hexagonal YMnO3 (yttrium manganese oxide) in P6_3cm / DFT-PBEsol / volume per atom: 12.1 Å³ per atom [experimental value: volume = 12.52 Å³/atom (200 K, diffraction)]
tetragonal Ba3Ga2O5F2 in I4/mmm / DFT-r2SCAN / volume per atom: 14.7 Å³ per atom
In2GeSe4 in C2/c / optB86b-vdW / volume per atom: 25.0 Å³ per atom
triclinic Fe6Ti4O15 (iron titanium oxide) in P-1 / r2SCAN+U / volume per atom: 10.5 Å³ per atom
ScInO3 in R-3 / DFT-r2SCAN / volume per atom: 12.2 Å³ per atom
KLiF2 in P4/nmm / DFT-r2SCAN / volume per atom: 13.1 Å³ per atom
monoclinic intermetallic Ag6Ga5 in Cm / DFT-r2SCAN / volume per atom: 17.2 Å³ per atom
CaMn16O32 in P1 / r2SCAN+U / volume per atom: 11.1 Å³ per atom
orthorhombic intermetallic La3Ni2Cu3 in Cmcm / DFT-r2SCAN / volume per atom: 21.2 Å³ per atom
cubic LaMg3H8 (lanthanum magnesium hydride) in Pm-3m / DFT-r2SCAN / volume per atom: 10.6 Å³ per atom
Zn3In2Te6 in R3 / DFT-r2SCAN / volume per atom: 32.3 Å³ per atom
tetragonal Ba3Y2O5F2 in I4/mmm / DFT-r2SCAN / volume per atom: 18.1 Å³ per atom
orthorhombic Mn5RhAs3 (manganese rhodium arsenide) in Amm2 / DFT-r2SCAN / volume per atom: 15.5 Å³ per atom
orthorhombic MnCoB (manganese cobalt boride) in Fmmm / DFT-r2SCAN / volume per atom: 9.1 Å³ per atom
monoclinic Na6Ti2O7 (sodium titanium oxide) in P2/c / DFT-r2SCAN / volume per atom: 14.0 Å³ per atom
monoclinic Pb2O3 (lead oxide) in P2_1/c / DFT-r2SCAN / volume per atom: 15.7 Å³ per atom [experimental value: volume = 15.28 Å³/atom (diffraction)]
tetragonal Co2ZnSi (cobalt zinc silicide) in P4/mmm / DFT-r2SCAN / volume per atom: 10.9 Å³ per atom
monoclinic Co2GeP in P2_1/c / DFT-r2SCAN / volume per atom: 11.9 Å³ per atom
tetragonal Al2GeS in I-42d / DFT-r2SCAN / volume per atom: 21.8 Å³ per atom
tetragonal Ba2HCl2F in P4/nmm / DFT-r2SCAN / volume per atom: 23.4 Å³ per atom
rhombohedral MnZrO3 (manganese zirconium oxide) in R-3 / r2SCAN+U / volume per atom: 12.3 Å³ per atom
rock-salt ZrB in Fm-3m / DFT-r2SCAN / volume per atom: 14.8 Å³ per atom
CuZn2AlTe4 in I-42m / DFT-r2SCAN / volume per atom: 28.0 Å³ per atom
monoclinic Na2CoGaO4 (sodium cobalt gallium oxide) in Pc / DFT-HSE06 / volume per atom: 13.3 Å³ per atom
trigonal Al4V2O9 (aluminum vanadium oxide) in P-3c1 / r2SCAN+U / volume per atom: 9.1 Å³ per atom
tetragonal AlAsO4 in I-4 / DFT-r2SCAN / volume per atom: 16.3 Å³ per atom [experimental value: AlAsO4 (P3121): volume = 13.63 Å³/atom (293 K, diffraction)]
CaPdBi in Pnma / DFT-r2SCAN / volume per atom: 24.2 Å³ per atom
monoclinic CuCdGaS3 (copper cadmium gallium sulfide) in Cm / r2SCAN+rVV10 / volume per atom: 20.4 Å³ per atom
cubic Ba2LuNbO6 (barium lutetium niobium oxide) in Fm-3m / DFT-r2SCAN / volume per atom: 14.7 Å³ per atom
Sc3InS6 in R3 / r2SCAN+rVV10 / volume per atom: 21.3 Å³ per atom
monoclinic BaCaCoN2 (barium calcium cobalt nitride) in C2/m / DFT-r2SCAN / volume per atom: 19.1 Å³ per atom
cubic Mg2FeH6 (magnesium iron hydride) in Fm-3m / DFT-r2SCAN / volume per atom: 7.1 Å³ per atom [experimental value: volume = 7.38 Å³/atom (diffraction)]